DFT results

formula; symmetry; system; expt.; theory; remark; result
CuAgCoBr₄; I4̄; under uniaxial strain of +1.5% in the [110] direction; -; CHGNet 0.3.0 (machine-learned potential); without LO-TO splitting; maximum zone-center phonon frequency (no LO-TO splitting) 172 1/cm
titanium(IV) oxide; Pna2₁; under uniaxial strain of -2% in the [010] direction; -; LDA+U; -; "E(ε) − E(0) 0.901 meV/atom; axial stress under uniaxial loading (tensile positive) -0.582 GPa"
Mn₄TlAl; Cmmm; -; -; r2SCAN+rVV10; -; cell volume per atom 12.8 Å^3/atom
HfTi2O; Cmmm; -; -; SOGGA; -; calculated band gap 0.00 eV
lanthanum scandium oxide; P2₁/m; -; LaScO3 (Pnma): band gap = 6.0 eV (onset of optical conductivity); HSE06 hybrid DFT; -; calculated minimum direct band gap 5.397 eV
tolovkite (IrSbS); P2₁3; -; -; HSE06 hybrid DFT; -; calculated minimum direct band gap 2.341 eV
SnZnSe₂; R3m; -; -; vdW-DF2; -; electron effective mass 0.23 m₀
HfZr₄S₃Se₇; P3m1; under uniaxial strain of +3% in the [112̄0] direction; -; PBEsol0; -; calculated minimum direct band gap 2.039 eV
InGaTe₂; I4/mcm; under uniaxial strain of -1.5% in the [100] direction; -; GGA-PBEsol; -; "E(ε) − E(0) 0.791 meV/atom; axial stress under uniaxial loading (tensile positive) -0.602 GPa"
Ba₂Mg₃Si; R3̄m; -; -; HSEsol; -; calculated band gap 0.00 eV
Ti₃MoAl₄; C2/m; -; -; GGA-PBEsol; -; ρ(300 K) 25.8 μΩ-cm
MgCuGaSe3; Cm; -; -; GGA-PBEsol; -; formation energy -0.68 eV/atom